Computed values

GGA-PBE predicts that orthorhombic SrIn₂ [Cmcm] has a cell parameter a of 5.092 Å, a lattice constant b of 8.820 Å and a c-axis length of 8.130 Å.
GGA-PBE gives RbLi6BiO6 [R-3m] a cell parameter a of 8.565 Å and a c-axis length of 7.421 Å.
rev-vdW-DF2 predicts that vanadium at the W position in trigonal WMoSe₂Te₂ [P3m1] (site fraction 1/4) has a cell parameter a of 3.431 Å, a c-axis length of 13.42 Å, a mean distance between the dopant and its 6 nearest neighbours of 2.595 Å and a volume change per atom of -0.575 %.
GGA-PBEsol predicts that tetragonal La₂MnCoSi₂ [P-4m2] has a cell parameter a of 4.063 Å, a c-axis length of 7.006 Å, a density of 6.431 g cm⁻³, a nearest-neighbor distance averaged over all atoms of 2.545 Å and an average distance from Mn to its 4 nearest neighbors of 2.321 Å.
PBE+D3(BJ) predicts that a Sb_Zr center in orthorhombic Zr₂TiSnN₄Cl₄ [Fmm2] (site fraction 1/6) has a cell parameter a of 6.992 Å, a lattice constant b of 8.116 Å, a c-axis length of 16.16 Å, a mean distance between the dopant and its 4 nearest neighbours of 2.122 Å and a volume change per atom of 0.626 %.
GGA-PBEsol predicts that bixbyite In₂O₃ has a cell parameter a of 10.16 Å. Measurements on In2O3 (Ia-3) find a = 10.117 Å (cubic bixbyite).
GGA-PBEsol predicts that a Pb_Bi center in rhombohedral TlBiSe₂ [R-3m] (site fraction 1/7) has a cell parameter a of 4.247 Å, a c-axis length of 21.99 Å, a mean distance between the dopant and its 6 nearest neighbours of 3.033 Å and a volume change per atom of -1.170 %.
GGA-PBE predicts that Pt2Si3 [P63/mmc] has a cell parameter a of 3.939 Å and a c-axis length of 12.09 Å. When Pt2Si3 (P63/mmc) is measured, a = 3.841, c = 11.924 Å (film, X-ray diffraction).
GGA-PBEsol predicts that rhombohedral CaMg₄O₅ [R-3m] has a cell parameter a of 3.058 Å and a c-axis length of 37.58 Å.
rev-vdW-DF2 gives trigonal GaCCl [P-3m1] a cell parameter a of 3.316 Å, a c-axis length of 9.754 Å, a density of 4.189 g cm⁻³, a nearest-neighbor distance averaged over all atoms of 2.015 Å and a mean interlayer spacing ⟨d⟩ of 9.754 Å.
r²SCAN predicts that a Sn_Ge center in cubic Si₇Ge [P-43m] (site fraction 1/4) has a cell parameter a of 5.492 Å, a mean distance between the dopant and its 4 nearest neighbours of 2.536 Å and a volume change per atom of 1.512 %.
GGA-PBEsol predicts that monoclinic InGa₂AlO₆ [Cm] has a cell parameter a of 12.32 Å, a lattice constant b of 3.073 Å and a c-axis length of 5.985 Å.